Calculated properties

Na3SrBiO5 [C2/m]
functional: DFT-HSE06
calculated least direct gap: 3.10 eV
calculated band gap with spin-orbit coupling: 3.01 eV

Ga2AlF7 [Cmcm]
functional: DFT-HSE06
calculated least direct gap: 5.01 eV
calculated band gap with spin-orbit coupling: 5.01 eV

BAs3O6 [P1]
functional: DFT-HSE06
calculated least direct gap: 5.59 eV
calculated band gap with spin-orbit coupling: 5.59 eV
density: 2.75 g/cm³
energy above competing phases: 21 meV/atom

pyrochlore Dy2Hf2O7
functional: DFT-HSE06
remark: 4f levels left out
calculated least direct gap: 4.68 eV

Sr2CdS3 [P-3m1]
functional: r²SCAN+rVV10
calculated least direct gap: 2.94 eV

Pb19Ti6RuO14I36 [P3]
functional: DFT-HSE06
calculated least direct gap: 2.23 eV

KBaVO4 [Pnma]
functional: PBE0
calculated least direct gap: 6.55 eV
density: 4.03 g/cm³

Ba3Ge2Si2Se [Pnma]
functional: DFT-HSE06
calculated least direct gap: 1.76 eV
calculated band gap with spin-orbit coupling: 1.70 eV

Ca2Al2Ge2Te [P3m1]
functional: r²SCANh
calculated least direct gap: 0.81 eV
calculated band gap with spin-orbit coupling: 0.43 eV
density: 3.93 g/cm³
energy above competing phases: 60 meV/atom

TiH6C2P2O6 [P63]
functional: DFT-HSE06
calculated least direct gap: 5.08 eV

ordered CdTe0.75S0.25 [Pmm2]
functional: r²SCANh
calculated least direct gap: 1.43 eV
density: 5.55 g/cm³
energy above competing phases: 25 meV/atom

copper iron disulfide (CuFeS2) [I-42d]
functional: DFT-HSE06
calculated least direct gap: 1.71 eV
measured: CuFeS2 (I-42d): smallest direct gap 0.76 eV (film, spectroscopic ellipsometry)

NaLiCd2Al2F12 [P312]
functional: DFT-HSE06
calculated least direct gap: 7.53 eV

Na2LiAlH6 [P21/c]
functional: DFT-HSE06
calculated least direct gap: 4.00 eV

CuBe4BTe6 [C222]
functional: DFT-HSE06
calculated least direct gap: 2.02 eV

Ga12SbAs2P9 [Cm]
functional: DFT-HSE06
calculated least direct gap: 1.18 eV
calculated band gap with spin-orbit coupling: 1.14 eV

Ga3BN4 [Cm]
functional: DFT-HSE06
calculated least direct gap: 3.67 eV
calculated band gap with spin-orbit coupling: 3.67 eV
density: 5.79 g/cm³
energy above competing phases: 281 meV/atom

PbMgTeO6 [P-31c]
functional: DFT-HSE06
calculated least direct gap: 1.82 eV

Mg2CdBe2Te5 [Cc]
functional: DFT-HSE06
calculated least direct gap: 3.12 eV
calculated band gap with spin-orbit coupling: 2.83 eV

Y2SiTe4 [R-3m]
functional: DFT-HSE06
calculated least direct gap: 1.50 eV
calculated band gap with spin-orbit coupling: 1.29 eV

Mg2ZnSeS2 [Cmc21]
functional: DFT-HSE06
calculated least direct gap: 3.78 eV
calculated band gap with spin-orbit coupling: 3.71 eV
density: 3.11 g/cm³
energy above competing phases: 29 meV/atom

TaIBr3 [C2/m]
functional: HSE06+D3
calculated least direct gap: 1.83 eV
calculated band gap with spin-orbit coupling: 1.73 eV
density: 6.17 g/cm³
energy above competing phases: 4 meV/atom

magnesium bismuthate (Bi2MgO6) [Pbcn]
functional: DFT-HSE06
calculated least direct gap: 1.21 eV
measured: Bi2MgO6 (P42/mnm): optical gap 1.8 eV (diffuse reflectance)

Bi3ScS6 [P21/c]
functional: DFT-HSE06
calculated least direct gap: 2.55 eV
calculated band gap with spin-orbit coupling: 1.65 eV